When β-quartz germanium dioxide (space group No. 180) is calculated with rigid-ion Morse (force field), the volume is 17.1 Å³/atom. Experiment gives GeO2 (P42/mnm) a volume of 9.22 Å³/atom (diffraction).

We ran DFT-LDA on tetragonal W4BO(1 0 0) (space group No. 119) (4.4 Å thick film) and found that its work function is 4.56 eV.

When Al3InSbAs3 (space group R3m) is calculated with GGA-PBE, the density is 4.247 g/cm³, the mean distance to the nearest neighbour is 2.550 Å, the lattice constant a is 8.445 Å, the lattice constant c is 10.30 Å, the mean distance from Sb to its 4 nearest neighbours is 2.675 Å and the mean distance from As to its 4 nearest neighbours is 2.554 Å.

When the (111) surface of Ru (space group Fm-3m) (6.5 Å film) is calculated with r²SCAN, the density of states within about 0.2 eV of the Fermi level is 0.929 states/eV per atom.

When YSc2F9 (space group P-3m1) is calculated with r2SCAN+D3(BJ)-ATM (remark: doubtful), the hole mass (harmonic mean over directions) is 3.897 m_e.

We ran WC on a nickel atom occupying an iron lattice site in hexagonal CrFeB4 (space group No. 187) (1 of 4 replaced) and found that its density of states within about 0.4 eV of the Fermi level is 0.456 states/eV per atom.

When a two-dimensional structure of r-boron nitride (layer number N = 1) is calculated with PET-OMat-S (machine-learned potential) (remark: doubtful: it includes the strain energy of another functional's geometry), the formation energy is -1.33 eV/atom.

When a sheet of Sn4S5Se3 (space group Pm) (1 layer) is calculated with PBE+D3(BJ) (remark: doubtful), the ionization potential is 6.10 eV.

We ran r2SCAN+D3(BJ) on a two-dimensional structure of monoclinic WMoS2Te2 (space group No. 8) (layer number N = 1) and found that its cleavage energy is 0.53 J/m2.

When Al substituting for Ga (6-fold site) in InGaSb2 (space group Cm) (1 in 8) is calculated with r2SCAN+rVV10 (remark: doubtful: it includes the strain energy of another functional's geometry), the substitution energy is 0.07 eV.

When hexagonal Sc2CuGeN4(11-20) (space group No. 187) (6.8 Å thick film) is calculated with GGA-PBEsol, the mean distance to the nearest neighbour is 1.903 Å, the distance between the film's outermost nuclei is 5.933 Å and the shortest distance between two atoms is 1.795 Å.

We ran GGA-PBEsol on orthorhombic B3As2N (space group No. 36) and found that its hole mass (harmonic mean over directions) is 0.413 m_e, its shear modulus (Hill average) is 169.8 GPa, its Young's modulus (Hill average) is 391.0 GPa, its highest zone-centre vibration of the computed cell is 921.9 cm⁻¹, its energy of mixing from BAs and BN in the P63mc structure is 321.1 meV/atom and its Poisson's ratio (Hill average) is 0.151.

We ran DFT-LDA on the (110) surface of rock-salt HfN (space group Fm-3m) (19.3 Å film) and found that its work function is 3.91 eV. As measured, HfN (Fm-3m) has a work function of 3.7 eV.

When a sheet of GeWTe3 is calculated with revPBE (remark: doubtful: it includes the strain energy of another functional's geometry), the formation energy is 0.23 eV/atom.

We ran PW91 on orthorhombic lithium gallate(1 0 0) (space group No. 33) (10.8 Å thick film) and found that its electron affinity is 3.70 eV.

When the neutral vacancy in diamond-cubic germanium (space group No. 227) (32-atom supercell, elemental reference states) is calculated with RPBE (remark: doubtful: it includes the strain energy of another functional's geometry), the formation energy is 2.38 eV. Measurements on Ge (Fd-3m) find a vacancy formation energy of 2 eV (from quenched-in acceptor attributed to vacancy, quenching).